DFT results

When ordered Ge₀.₇₅Si₀.₂₅ (R3m) is calculated with PBE0@PBE, the computed Eg is 1.50 eV.
We ran LDA on the Li-Ni-Al compound LiNiAl₂ (Fm-3m) and found that its lowest ω_opt(Γ) (< 0 if imaginary) is 231.2 cm-1.
When InGa3As2Sb2 (Pm) (-2% biaxial strain in the (001) plane) is calculated with PBEsol, the volume per atom is 26.2 Å³/atom.
We ran PBE on the sodium thallium indium carbide NaTlIn₂C₂ (P-6m2) and found that its lowest ω_opt(Γ) (< 0 if imaginary) is 27.37 cm-1.
We ran LDA on a sheet of SnSb2Te4 and found that its EA is 4.44 eV.
We ran LAK on F₅OPb₂ (C2/m) (remark: doubtful: it includes the strain energy of another functional's geometry) and found that its E_form is -2.09 eV atom⁻¹.
When SiO₂ (silica) (Cmce) (+0.5% uniaxial deformation along [010]) is calculated with non-SCC DFTB (tight binding), the volume per atom is 16.5 Å³/atom. When unstrained SiO2 (P3221) is measured, the volume is 12.56 Å³/atom (298 K, diffraction).
We ran MACE-MPA-0 (machine-learned potential) on Sr2AlNbO6 (P4/mmm) and found that its E_form is -3.05 eV atom⁻¹.